Q: What does GFN1-xTB (tight binding) give for Nb replacing W (Nb_{W}) (site 2 of 2) in W3HfS8 [P-6m2] (on 1 of 9 sublattice sites)?
A: The density of states within about 0.4 eV of the Fermi level is 0.346 states/eV per atom.

Q: What does DFT-PBE give for a neutral Au vacancy in Au2Cu [P-3m1] (27-atom cell) (remark: doubtful)?
A: The density of states within about 0.4 eV of the Fermi level is 0.334 states/eV per atom.

Q: What does DFT-PBE give for MnFePd6 [Fm-3m]?
A: The density of states within about 0.4 eV of the Fermi level is 0.866 states/eV per atom, the spin polarisation near the Fermi level is -27.80 % and the largest spin moment on one atom is 3.925 μB.

Task: estimate the DFT-r2SCAN result for Ga replacing Zn (Ga_{Zn}) (6-fold site) in AgZn2 [P63/mmc] (Ga doping level: 4.17%) (remark: doubtful: the k-mesh, or the interpolation on it, may be too coarse).
Answer: density of states within about 0.4 eV of the Fermi level 0.188 states/eV per atom

Task: estimate the SCAN result for Bi replacing Os (Bi_{Os}) in RbOs2O6 [I41/amd] (on 1 of 8 sublattice sites) (remark: doubtful: the average over energy may be far from the value at the Fermi level itself, and can even change the other way).
Answer: density of states within about 0.4 eV of the Fermi level 0.564 states/eV per atom

Q: What does LAK give for Na5Cd2As3 [I4/mmm]?
A: The density of states within about 0.4 eV of the Fermi level is 0.017 states/eV per atom.

Task: estimate the DFT-r2SCAN result for Zn at a substitutional site (Zn_{Fe}) in alpha-Fe (Zn doping level: 3.12%).
Answer: density of states within about 0.4 eV of the Fermi level 0.733 states/eV per atom, spin polarisation near the Fermi level -61.89 %, net spin moment of the cell 81.12 μB and largest spin moment on one atom 2.709 μB

Q: What does rev-vdW-DF2 give for WMo2ReSe8 [Pmm2]?
A: The density of states within about 0.4 eV of the Fermi level is 0.226 states/eV per atom.

Q: What does DFT-PBE give for a neutral Cu vacancy (next to 8 Cu and 4 Ga) in Cu6PtGa [P4/mmm] (32-atom cell)?
A: The density of states within about 0.4 eV of the Fermi level is 0.345 states/eV per atom.

Task: estimate the r²SCAN+SOC result for C16 Zr2Fe.
Answer: density of states within about 0.4 eV of the Fermi level 0.969 states/eV per atom

Q: What does DFT (LDA) give for Pb replacing Ga (Pb_{Ga}) (next to 3 As and 1 Sb) in InGa2AsSb2 [P3m1] (on 1 of 8 sublattice sites)?
A: The density of states within about 0.4 eV of the Fermi level is 0.142 states/eV per atom.

Task: estimate the TPSS result for L21 MnCo2Ge.
Answer: density of states within about 0.4 eV of the Fermi level 0.328 states/eV per atom, spin polarisation near the Fermi level 86.82 % and largest spin moment on one atom 3.030 μB
When it is measured, the ordered moment is 3.25 μB (for Mn, XMCD).

Task: estimate the DFT-PBEsol result for Ge replacing Si (Ge_{Si}) in TaSiAs [P4/nmm] (on 1 of 8 sublattice sites).
Answer: density of states within about 0.4 eV of the Fermi level 0.243 states/eV per atom

Q: What does AM05 give for PtAu [P4/mmm]?
A: The density of states within about 0.4 eV of the Fermi level is 0.833 states/eV per atom.

Q: What does DFT-r2SCAN give for V2MoWO8 [P1]?
A: The density of states within about 0.4 eV of the Fermi level is 0.233 states/eV per atom, the spin polarisation near the Fermi level is 77.19 % and the largest spin moment on one atom is 1.800 μB.

Task: estimate the LDA (VWN) result for Nb6BiSb [Pm-3].
Answer: density of states within about 0.4 eV of the Fermi level 0.717 states/eV per atom

Task: estimate the DFT-PBEsol result for Pb substituting for Sn in Na3Sn [I4/mmm] (1 in 8).
Answer: density of states within about 0.4 eV of the Fermi level 0.375 states/eV per atom

Q: What does revPBE+D3(BJ) give for Ba2CaPbO [P4/mmm]?
A: The density of states within about 0.4 eV of the Fermi level is 0.227 states/eV per atom, the shear modulus (Hill average) is 27.99 GPa, the Young's modulus (Hill average) is 67.91 GPa and the highest zone-centre vibration of the computed cell is 271.9 cm⁻¹.

Task: estimate the revPBE result for TiTaNbC3 [P3m1].
Answer: density of states within about 0.4 eV of the Fermi level 0.330 states/eV per atom

Q: What does GFN1-xTB (tight binding) give for NbMo2S6 [Cm]?
A: The density of states within about 0.4 eV of the Fermi level is 0.511 states/eV per atom, the shear modulus (Hill average) is 22.78 GPa, the Young's modulus (Hill average) is 59.35 GPa, the highest zone-centre vibration of the computed cell is 379.4 cm⁻¹ and the Poisson's ratio (Hill average) is 0.303.

Task: estimate the DFT-PBE result for Hf2ZrTi2N5 [R-3m].
Answer: density of states within about 0.4 eV of the Fermi level 0.359 states/eV per atom

Task: estimate the revPBE result for a neutral Nb monovacancy (v_{Nb}) (6-fold site) in Ta3Nb2VN6 [P3] (36 atoms/cell).
Answer: density of states within about 0.4 eV of the Fermi level 0.255 states/eV per atom

Q: What does DFT (LDA) give for a neutral Pd-on-Au antisite in PdAu [R-3m] (32-atom cell) (remark: doubtful)?
A: The density of states within about 0.4 eV of the Fermi level is 0.714 states/eV per atom.

Task: estimate the DFT-r2SCAN result for N replacing H (N_{H}) in AcH2 [Fm-3m] (on 1 of 32 sublattice sites).
Answer: density of states within about 0.4 eV of the Fermi level 0.279 states/eV per atom